First-principles data

crystal  space group  case  measured  method  remark  result
Cd3Mg3Se5Te  P3m1  uniaxial [0001] strain of -0.8%  -  DFT (r2SCAN)  -  lowest zone-center optical phonon frequency (negative if imaginary) 22.05 cm^-1
AlGaPt2Sr  I-4m2  -  -  MACE-MPA-0 (machine-learned potential)  -  atomic volume 20.4 A^3/atom
IrSe2  P4_2/mnm  -  IrSe2 (Pnma): volume 19.35 Å³/atom (diffraction)  rSCAN  -  atomic volume 20.8 A^3/atom
Ti4CN3  Cmmm  -  -  hybrid DFT (HSE06)  -  near-Fermi-level density of states (DOS, window half-width ≈ 0.2 eV) 0.267 states/eV per atom
Pt2CdMgO6  R3  -  -  DFT (r2SCAN)  -  formation enthalpy -1.18 eV/atom
LuNaO2  P6_3/mmc  under 2 GPa  -  DFT (r2SCAN)  -  atomic volume 13.0 A^3/atom
AlBNP  P3m1  -  -  DFT (r2SCAN)  -  calculated bandgap energy 1.61 eV
InNaTe2  I-42d  -  -  DFT (r2SCAN)  -  harmonic mean of the directional hole effective masses 0.472 m_e
LuHAt2  P6_3/mmc  -  -  rev-vdW-DF2  -  formation enthalpy -1.10 eV/atom
Mg2SeTe  R-3m  -  -  PET-MAD-S 1.6+D3(BJ) (machine-learned potential)  without LO-TO splitting  highest Γ-point phonon frequency 317 cm^-1
GaCuMg6  I4/mmm  -  -  DFT (PBEsol)  -  formation enthalpy -0.03 eV/atom
Sr2Nb2O7  C2/m  -  -  DFT-LDA  -  formation enthalpy -3.20 eV/atom
gamma′-Ni3Al  Pm-3m  +1.6% biaxial strain in the (001) plane  -  AM05  -  atomic volume 11.0 A^3/atom
LiNaK2Te2  P-4m2  -  -  DFT (PBEsol)  -  atomic volume 31.6 A^3/atom
GaSrBaGe  Amm2  -  -  hybrid DFT (HSE06)  -  bulk modulus B0 30 GPa
Ga3In3Y2N8  P3m1  -  -  DSH  -  calculated bandgap energy 1.81 eV
HfZnO3  R3c  -  -  CHGNet 0.3.0 (machine-learned potential)  -  atomic volume 11.8 A^3/atom
Ni2PtTa  I4/mmm  -  -  DFT (PBEsol)  without LO-TO splitting  highest Γ-point phonon frequency 231 cm^-1
CdBeO2  I-42d  -  -  DFT (r2SCAN)  -  calculated minimum direct band gap 2.010 eV
YCuC2  Amm2  -  -  DFT (r2SCAN)  -  volumetric mass density 5.843 g/cm^3; mean NN distance 1.841 angstrom; lattice constant a 3.568 angstrom; lattice parameter b 4.506 angstrom; unit cell dimension c 6.240 angstrom; mean distance between the copper site and the 4 closest atoms 2.010 angstrom
NiCoTaHf  Amm2  -  -  DFT-LDA  -  near-Fermi-level density of states (DOS, window half-width ≈ 0.2 eV) 0.507 states/eV per atom; mean carrier speed at the Fermi energy 3.181 10⁵ m/s
Zn2Ge2P2SbAs  P1  -  -  DFT (r2SCAN)  -  lowest zone-center optical phonon frequency (negative if imaginary) 76.71 cm^-1
cubic LuH2  -  -  highest zone-centre phonon 1200 cm⁻¹ (powder, Raman spectroscopy)  DFT (r2SCAN)  without LO-TO splitting  highest Γ-point phonon frequency 1217 cm^-1
SnSe  P3m1  (0001) biaxial strain, ε = -1.2%  unstrained SnSe (phase not stated): band gap 0.9 eV (indirect, bulk)  r2SCAN+rVV10  -  calculated bandgap energy 0.00 eV
Zr2Si  P6_3/mmc  -  Zr2Si (I4/mcm): volume 19.39 Å³/atom (diffraction)  DFT (PBEsol)  -  atomic volume 18.4 A^3/atom
LaAsS2  Cm  -  -  mTASK  -  harmonic mean of the directional hole effective masses 2.212 m_e
AlN  P4_2/mnm  under 3 GPa  AlN (wurtzite, P63mc) at ambient pressure: band gap 6.1 eV (0 K)  DD-RSH-CAM  -  calculated bandgap energy 6.15 eV
TaCoO3  R-3  -  -  BLYP  doubtful: it includes the strain energy of another functional's geometry  formation enthalpy -2.05 eV/atom
Ti2AuAs3  P-4m2  -  -  DFT (r2SCAN)  without LO-TO splitting  highest Γ-point phonon frequency 250 cm^-1
Ga2AuCuS4  I-4  -  -  DFT (PBEsol)  -  calculated minimum direct band gap 0.405 eV
V3NbC4  Pmmm  -  -  rev-vdW-DF2  -  near-Fermi-level density of states (DOS, window half-width ≈ 0.2 eV) 0.535 states/eV per atom
Al3CuP2Te2  P-4m2  -  -  DFT (r2SCAN)  without LO-TO splitting  highest Γ-point phonon frequency 422 cm^-1